Computed values

When V6O13 (C2/m) is measured, the volume is 11.49 Å³/atom (diffraction). With r²SCAN+U, we obtain for V6O13 (hexavanadium tridecaoxide) (C2/m, monoclinic) a volume of 11.4 Å³/atom.

Calculations on Sn2Pt3Ti3Ge (P3m1, trigonal) with r2SCAN meta-GGA yield a volume of 19.0 Å³/atom.

With r²SCAN+D3, we obtain for Cu3PSe3S (Pmn21, orthorhombic) a volume of 19.1 Å³/atom.

Calculations on ZnHgCs2F6 (Fm-3m, cubic) with r²SCAN+rVV10 yield a volume of 16.6 Å³/atom.

With r2SCAN meta-GGA, we obtain for Fe4TlS5 (C2/m, monoclinic) a volume of 24.2 Å³/atom.

With r2SCAN meta-GGA, we obtain for TaCsTe3 (P63/mmc, hexagonal) a volume of 37.4 Å³/atom.

Calculations on Mn2Sr3P2F4 (I4/mmm, tetragonal) with r2SCAN meta-GGA yield a volume of 17.7 Å³/atom.

With r2SCAN meta-GGA, we obtain for AcLiS2 (P212121, orthorhombic) a volume of 27.5 Å³/atom.

Calculations on Mn2NaAs2 (I4/mmm, tetragonal) with r2SCAN meta-GGA yield a volume of 19.9 Å³/atom.

Experiment gives AlTa3C2 (P63/mmc) a volume of 13.32 Å³/atom (293 K, diffraction). With r2SCAN meta-GGA, we obtain for AlTa3C2 MAX phase a volume of 13.2 Å³/atom.

As measured, FeSi2 (P4/mmm) has a volume of 12.88 Å³/atom (diffraction). Calculations on FeSi2 (iron disilicide) (P4/mmm, tetragonal) with r²SCAN+rVV10 yield a volume of 12.2 Å³/atom.

With r²SCAN+U, we obtain for Ni2O3 (nickelic oxide) (C2/m, monoclinic) a volume of 9.4 Å³/atom.

Calculations on Fe2CdSiO6 (P-1, triclinic) with DFT (PBE) yield a volume of 12.8 Å³/atom.

With HSE06 hybrid DFT, we obtain for LuO(OH) (lutetium oxide hydroxide) (Pca21, orthorhombic) a volume of 10.2 Å³/atom.

Calculations on BiPb2Pd (Cmce, orthorhombic) (spin-paired calculation) with r2SCAN meta-GGA yield a volume of 26.7 Å³/atom.

Calculations on PdBaB2O5 (C2, monoclinic) with r2SCAN meta-GGA yield a volume of 13.8 Å³/atom.

Calculations on SnMgAsP (I212121, orthorhombic) with r²SCAN+rVV10 yield a volume of 26.0 Å³/atom.

With DFT (PBE), we obtain for Ga2IrRuY (P4/nmm, tetragonal) (spin-paired calculation) a volume of 18.2 Å³/atom.

Calculations on NaMnO4 (Cmcm) with DFT (PBE) yield a volume of 16.6 Å³/atom.

Calculations on LiTbAl6 (Fm-3m) with r2SCAN meta-GGA yield a volume of 18.0 Å³/atom.

With DFT (PBE), we obtain for FeTiTaO6 (P42nm) a volume of 11.1 Å³/atom.

With r2SCAN meta-GGA, we obtain for InAgMg2Ba (I4mm, tetragonal) a volume of 28.4 Å³/atom.

Calculations on CsSbSe3 (P-1, triclinic) with optB86b-vdW yield a volume of 34.1 Å³/atom.

Measurements on Lu2WO6 (P2/c) find a volume of 11.96 Å³/atom (300 K, diffraction). With r2SCAN meta-GGA, we obtain for Lu2WO6 (P-31c) a volume of 12.9 Å³/atom.